DFT results

With LAK, we obtain for half-Heusler TiPtGe a volume per atom of 18.0 Å³/atom. With SevenNet-l3i5 (machine-learned potential), we obtain for TaWNb2 [F-43m] a volume per atom of 17.7 Å³/atom. With PBEsol, we obtain for C [Fd-3m] (at 20 GPa) a volume per atom of 5.4 Å³/atom. When C (Fd-3m) at ambient pressure is measured, the volume is 5.67 Å³/atom (293 K, diffraction). Calculations on HfPd2Li [Fm-3m] with PET-OMAD-S (machine-learned potential) yield a volume per atom of 15.6 Å³/atom. With PBEsol, we obtain for Al4As3P [P-43m] a volume per atom of 22.3 Å³/atom. With LDA, we obtain for Y3MgTl2 [P-3m1] a volume per atom of 25.1 Å³/atom. Calculations on GaAl2P3 [I-4m2] with PBEsol yield a volume per atom of 20.4 Å³/atom. Calculations on Sc2Si [P63/mmc] with PET-OMAD-S (machine-learned potential) yield a volume per atom of 18.3 Å³/atom. With PET-OMAD-S (machine-learned potential), we obtain for SrPb3Te4 [Pm-3m] a volume per atom of 34.2 Å³/atom. With r2SCAN, we obtain for TaNi2 [I4/mmm] a volume per atom of 12.9 Å³/atom. Measurements on TaNi2 (I4/mmm) find a volume of 13.23 Å³/atom (diffraction). Calculations on c-boron nitride (-2% biaxial strain in the (110) plane) with GFN1-xTB (tight binding) yield a volume per atom of 5.7 Å³/atom. In experiments on unstrained BN (F-43m), the volume is 5.91 Å³/atom (diffraction). Calculations on AlB2-type tantalum diboride with PBE yield a volume per atom of 9.2 Å³/atom. In the lab, it shows a volume of 8.98 Å³/atom (diffraction). With vdW-DF-cx, we obtain for Sr2NH [R-3m] (+1.2% uniaxial strain along [11-20]) a volume per atom of 19.6 Å³/atom. Calculations on Ba (barium metal) [Im-3m] with LDA yield a volume per atom of 53.8 Å³/atom. As measured, it has a volume of 63.44 Å³/atom (300 K, diffraction). Calculations on anti-NiAs-type niobium mononitride (at 4 GPa) with r2SCAN yield a volume per atom of 10.5 Å³/atom. As measured, NbN (P63/mmc) at ambient pressure has a volume of 10.55 Å³/atom (diffraction). With SevenNet-0 (machine-learned potential), we obtain for Pt (platinum) a volume per atom of 15.8 Å³/atom. In experiments on it, the volume is 15.09 Å³/atom (diffraction). With r2SCAN, we obtain for SnSi5 [I-4m2] (+3% biaxial strain in the (001) plane) a volume per atom of 23.1 Å³/atom. With MACE-MPA-0 (machine-learned potential), we obtain for cubic mercury(II) fluoride a volume per atom of 15.2 Å³/atom. In experiments on HgF2 (Fm-3m), the volume is 14.17 Å³/atom (diffraction). With PET-OMAD-S (machine-learned potential), we obtain for Mg5Cd [P-62m] a volume per atom of 21.5 Å³/atom. Calculations on beta-tin silicon [I4_1/amd] with GFN1-xTB (tight binding) yield a volume per atom of 16.8 Å³/atom. In experiments on Si (Fd-3m), the volume is 20.02 Å³/atom (298 K, diffraction). With PBEsol, we obtain for fluorite-type nickel disilicide (at 15 GPa) a volume per atom of 12.1 Å³/atom. Measurements on NiSi2 (Fm-3m) at ambient pressure find a volume of 13.17 Å³/atom (diffraction). With RPBE, we obtain for palladinite (palladium(II) oxide) (at 15 GPa) a volume per atom of 12.2 Å³/atom. When PdO (P42/mmc) at ambient pressure is measured, the volume is 12.23 Å³/atom (diffraction). With r²SCAN+D3(BJ)-ATM, we obtain for antifluorite magnesium stannide [Fm-3m] a volume per atom of 25.4 Å³/atom. Experiment gives it a volume of 25.73 Å³/atom (diffraction). Calculations on NiAs-type PtSn with PBEsol yield a volume per atom of 20.0 Å³/atom. Experiment gives it a volume of 19.91 Å³/atom (diffraction).